Calculated properties

- MnS4Sn (P2/m, monoclinic): DFT (LDA) volume 18.4 A^3/atom
- Co4Cu5AgAl4 (P-1): DFT (PBEsol) volume 12.0 A^3/atom
- ordered Zn0.625Hg0.375Se0.5Te0.5 (Cm, monoclinic): PET-OMAD-S+D3(BJ) (machine-learned potential) volume 26.3 A^3/atom
- Al2As2Ga3N3 (C2, monoclinic): DFT (PBEsol) volume 14.9 A^3/atom
- ScTaAu8 (P4/m): BLYP volume 19.1 A^3/atom
- Pt8Zn3 (C2/m): PET-OMAD-S (machine-learned potential) volume 14.6 A^3/atom
- MgHgZn6S4Se4 (Fmm2): PET-OMat-S (machine-learned potential) volume 23.0 A^3/atom
- chalcopyrite copper aluminum disulfide: DFT (PBEsol) volume 18.0 A^3/atom [experimental value: volume 18.38 Å³/atom (diffraction)]
- Ca2IrZn6 (P-3m1, trigonal): r2SCAN+SOC volume 17.7 A^3/atom
- BGa4NP4 (Cm, monoclinic): hybrid DFT (HSE06) volume 16.5 A^3/atom
- Ni3W4 (Cm, monoclinic): DFT (PBEsol) volume 13.6 A^3/atom
- Al2YZn2 (Fmmm, orthorhombic): DFT (PBEsol) volume 17.8 A^3/atom
- CeNiAlSi3 (Cmcm): DFT (PBEsol) volume 15.9 A^3/atom
- Ag3AuS2 (Ibam, orthorhombic): r2SCAN+D3(BJ)-ATM (remark: doubtful: it relaxed to a cell whose proportions differ from the given one's by over 8%) volume 19.2 A^3/atom [experimental value: Ag3AuS2 (P4132): volume 19.13 Å³/atom (diffraction)]
- As3B2GaInSb (P1, triclinic): DFT (PBEsol) volume 20.0 A^3/atom
- Au2BaSi (I41/amd, tetragonal): DFT (PBEsol) volume 28.2 A^3/atom
- InAu2SnBi (C2/m): PET-OMAD-S (machine-learned potential) volume 24.4 A^3/atom
- Cd2Ta2O7 (C2/m): DFT (r2SCAN) volume 15.6 A^3/atom [experimental value: Cd2Ta2O7 (Fd-3m): volume 12.71 Å³/atom (diffraction)]
- KLaO6Sn2 (P4/mmm, tetragonal): DFT (r2SCAN) volume 13.4 A^3/atom
- GaLaSe2 (Cmcm, orthorhombic): DFT (PBEsol) volume 26.7 A^3/atom
- Ba3Nb4O15Pb2 (P3m1, trigonal): hybrid DFT (HSE06) volume 14.0 A^3/atom
- La2Ir2Ga3 (C2/m): r2SCAN+SOC volume 20.7 A^3/atom
- Al2GaN2P (P3m1, trigonal): PET-OMAD-S (machine-learned potential) volume 13.6 A^3/atom
- AuCo2NaO4 (C2/m, monoclinic): DFT (PBEsol) volume 10.8 A^3/atom